DFT results

delafossite RhPdO2
functional: r2SCAN meta-GGA
a-axis length: 3.036 Å
c lattice constant: 18.09 Å
experiment: a = 3.024, c = 18.096 Å (295 K, powder X-ray diffraction)

FeSi-type PtAl, platinum-site nickel (Ni_Pt), 1 in every 32 substituted
functional: r2SCAN meta-GGA
a-axis length: 4.871 Å
mean distance between the dopant and its 7 nearest neighbours: 2.571 Å
relative change in mean atomic volume: -0.455 %

filled β-Mn-type Mo3Pd2N, nitrogen-site carbon (C_N), 1 in every 4 substituted
functional: r2SCAN meta-GGA
a-axis length: 6.832 Å
mean distance between the dopant and its 6 nearest neighbours: 2.142 Å
relative change in mean atomic volume: 0.361 %

SnTe2 [P63mc], S substituting for Te (site 1 of 2), 1 in 16
functional: r2SCAN+rVV10
a-axis length: 4.114 Å
c lattice constant: 12.83 Å
mean distance between the dopant and its 3 nearest neighbours: 2.677 Å
relative change in mean atomic volume: -1.413 %

In5 Sc3 [Cmmm]
functional: r2SCAN meta-GGA
a-axis length: 8.896 Å
lattice constant b: 8.982 Å
c lattice constant: 4.509 Å

tungsten diarsenide (WAs2) [C2/m], tungsten-site gold (Au_W), 1 in every 12 substituted
functional: r2SCAN meta-GGA
a-axis length: 9.131 Å
lattice constant b: 3.439 Å
c lattice constant: 7.647 Å
mean distance between the dopant and its 11 nearest neighbours: 2.954 Å
relative change in mean atomic volume: 2.070 %

orthorhombic CaGe2O5, calcium-site gold (Au_Ca), 1 in every 4 substituted
functional: HSE06 hybrid DFT
a-axis length: 7.439 Å
lattice constant b: 8.182 Å
c lattice constant: 5.749 Å
mean distance between the dopant and its 8 nearest neighbours: 2.500 Å
relative change in mean atomic volume: 0.699 %

Mo1 Ta2 W1 [F-43m]
functional: r2SCAN meta-GGA
a-axis length: 6.441 Å

HfZr2MoC4 [R3m]
functional: r2SCAN meta-GGA
a-axis length: 3.252 Å
c lattice constant: 31.82 Å

Ga3 Rh4 Sc1 [R-3m]
functional: r2SCAN meta-GGA
a-axis length: 4.321 Å
c lattice constant: 21.00 Å

scheelite-type barium tungstate [I41/a], barium-site cesium (Cs_Ba), 1 in every 4 substituted
functional: r2SCAN meta-GGA
a-axis length: 5.739 Å
c lattice constant: 12.78 Å
mean distance between the dopant and its 8 nearest neighbours: 2.954 Å
relative change in mean atomic volume: 4.186 %

Cu2Al2SeTe3 [C2]
functional: r2SCAN meta-GGA
a-axis length: 13.12 Å
lattice constant b: 5.931 Å
c lattice constant: 5.934 Å
conventional-cell β: 116.4 deg

Nb1 Ni1 P2 [P63/mmc], niobium-site tantalum (Ta_Nb), 1 in every 8 substituted
functional: r2SCAN meta-GGA
a-axis length: 3.374 Å
c lattice constant: 11.38 Å
mean distance between the dopant and its 8 nearest neighbours: 2.611 Å
relative change in mean atomic volume: -0.048 %

Ni1 Pt1 Ti4 [P4/mmm]
functional: r2SCAN meta-GGA
a-axis length: 3.075 Å
c lattice constant: 9.645 Å
density: 8.109 g/cc
mean nearest-neighbour distance: 2.671 Å
average distance between Pt and its 8 nearest neighbours: 2.715 Å

C15 NbCo2 [Fd-3m], niobium-site rhodium (Rh_Nb), 1 in every 8 substituted
functional: r2SCAN meta-GGA
remark: doubtful: the cells may be in different spin or electronic states, so their differences needn't come from the stated change
a-axis length: 6.759 Å
mean distance between the dopant and its 16 nearest neighbours: 2.792 Å
relative change in mean atomic volume: 3.848 %

Al2 P1 Sb1 [Cm]
functional: r2SCAN meta-GGA
a-axis length: 13.64 Å
lattice constant b: 4.115 Å
c lattice constant: 11.63 Å

Br6 Sn1 Zr1 [C2/m]
functional: HSE06+D3
a-axis length: 6.988 Å
lattice constant b: 11.97 Å
c lattice constant: 6.918 Å
density: 4.137 g/cc
mean nearest-neighbour distance: 2.664 Å
conventional-cell β: 106.9 deg

Cd5 S1 Se2 Te2 [Cm]
functional: r2SCAN meta-GGA
a-axis length: 14.65 Å
lattice constant b: 4.430 Å
c lattice constant: 10.83 Å

Sn2CN2O [Pccn], Se substituting for N, 1 in 16
functional: r2SCAN meta-GGA
a-axis length: 5.486 Å
lattice constant b: 13.77 Å
c lattice constant: 5.655 Å
mean dopant–nearest-neighbour distance: 1.849 Å
relative change in mean atomic volume: 4.085 %

Ag3Cu3P2S8 [P1], Co substituting for Cu (site 2 of 3), 1 in 6
functional: r2SCAN meta-GGA
a-axis length: 6.234 Å
lattice constant b: 6.343 Å
c lattice constant: 7.750 Å
mean distance between the dopant and its 4 nearest neighbours: 2.292 Å
relative change in mean atomic volume: -0.231 %

Ag1 Au4 Ba2 Sb3 [P-4m2]
functional: r2SCAN meta-GGA
a-axis length: 4.828 Å
c lattice constant: 11.15 Å
density: 9.814 g/cc
mean nearest-neighbour distance: 2.938 Å
average distance between Ag and its 4 nearest neighbours: 2.789 Å

Ge3N4 [P31c], Nb substituting for Ge (site 2 of 2), 1 in 12
functional: r2SCAN meta-GGA
a-axis length: 8.319 Å
c lattice constant: 5.976 Å
mean distance between the dopant and its 4 nearest neighbours: 1.976 Å
relative change in mean atomic volume: 2.915 %

Ag5 Cu1 [P-3m1]
functional: r2SCAN meta-GGA
a-axis length: 2.874 Å
c lattice constant: 13.75 Å
density: 10.18 g/cc
mean nearest-neighbour distance: 2.777 Å
shortest interatomic distance: 2.681 Å

Fe7 Ni1 [I4/mmm]
functional: r2SCAN meta-GGA
a-axis length: 4.027 Å
c lattice constant: 11.48 Å